{"compound": "nickeline (NiAs)", "space_group": "P63/mmc", "method": "r2SCAN+rVV10", "heat of formation [eV/atom]": -0.31, "lab value": "formation enthalpy -73.291 kJ/mol (single crystal, 298.15 K)"}
{"compound": "V3Mn3RuGa", "space_group": "R-3m", "method": "r2SCAN meta-GGA", "net magnetization [μB per atom]": 0.37}
{"compound": "Fe14O19(OH)4", "space_group": "#5", "method": "r2SCAN+U+rVV10", "V/N [Å^3/atom]": 10.1}
{"compound": "Bi2SO5", "space_group": "#5", "method": "r2SCAN+rVV10", "calculated minimum direct band gap [eV]": 2.31}
{"compound": "Cu3AsTe4(203) surface", "space_group": "#8", "method": "r2SCAN+rVV10", "surface energy [J/m^2]": 0.33}
{"compound": "Ta2Au2Ge", "space_group": "Cmcm", "method": "r2SCAN meta-GGA", "V/N [Å^3/atom]": 17.2}
{"compound": "NiFeO2(OH)2", "space_group": "Cc", "method": "r2SCAN+U", "remark": "not an altermagnet", "maximum spin polarization of the current over all directions [%]": 0.00, "max. AM spin splitting [eV]": 0.00, "mean altermagnetic spin-splitting energy ⟨ΔE⟩ [eV]": 0.000}
{"compound": "Ca2WAl", "space_group": "#63", "method": "r2SCAN meta-GGA", "heat of formation [eV/atom]": -0.07}
{"compound": "Ti2Ni3As4", "space_group": "#6", "method": "r2SCAN+rVV10", "V/N [Å^3/atom]": 14.6}
{"compound": "Cu2MgGeSe4", "space_group": "#7", "method": "r2SCAN+rVV10", "V/N [Å^3/atom]": 22.4}
{"compound": "Ta2O4(CO3)", "space_group": "C2/c", "method": "r2SCAN+rVV10", "net magnetization [μB per atom]": 0.00}
{"compound": "Ba2SrWO6", "space_group": "Fm-3m", "method": "HSE06 hybrid DFT", "calculated minimum direct band gap [eV]": 4.29}
{"compound": "TaMn2Fe6", "space_group": "#148", "method": "r2SCAN meta-GGA", "heat of formation [eV/atom]": 0.08}
{"compound": "potassium monophosphide(101) surface", "space_group": "#19", "method": "r2SCAN+rVV10", "surface energy [J/m^2]": 0.33}
{"compound": "CoGaSe3", "space_group": "#164", "method": "r2SCAN+rVV10", "V/N [Å^3/atom]": 20.4}
{"compound": "bismuth trioxide", "space_group": "#146", "method": "r2SCAN meta-GGA", "V/N [Å^3/atom]": 20.9, "lab value": "Bi2O3 (P-421c): volume 16.88 Å³/atom (diffraction)"}